First-principles data

Crystal, Space group, Case, expt., Method, Volume [Å³/atom]
ordered HgS0.5Te0.5, "P4/nmm, no. 129", at p = 3 GPa, -, DFT-PBEsol, 23.2
wurtzite Si0.5Ge0.5, "P63mc, no. 186", +2.4% (0001) biaxial strain, -, vdW-DF-cx, 22.6
Cs2Ni3P2I2, Fmm2, -1% biaxial strain in the (100) plane, -, PET-OMAD-S (machine-learned potential), 28.1
Si2GeN4, "P21/m, no. 11", uniaxially strained by -1% along [100], -, GFN1-xTB (tight binding), 11.8
La2NiIn5Ga5, "I-4m2, no. 119", -, -, DFT-PBE, 23.8
PtTi, "P213, no. 198", -, PtTi (Pm-3m): volume 16.26 Å³/atom (diffraction), DFT-r2SCAN, 16.2
CuAlCl4, "Cmmm, no. 65", -, "CuAlCl4 (Pna21): volume 25.06 Å³/atom (293 K, diffraction)", DFT-PBEsol, 20.5
ordered Hg0.25Zn0.75Te, "P3m1, no. 156", +3% (11-20) biaxial strain, -, DFT-r2SCAN, 31.4
Cd2HgS3, "I-4m2, no. 119", +1% (001) biaxial strain, -, DFT-PBEsol, 25.2
ordered In0.5Al0.5N, "R-3m, no. 166", -, -, CHGNet 0.3.0+D3(BJ) (machine-learned potential), 10.5
h-BN, P63/mmc, +1.2% uniaxial strain along [1-100], unstrained BN (P63/mmc): volume 9.04 Å³/atom (diffraction), rev-vdW-DF2, 9.0
Zn2PH, P-6m2, at 6 GPa, -, DFT-r2SCAN, 14.9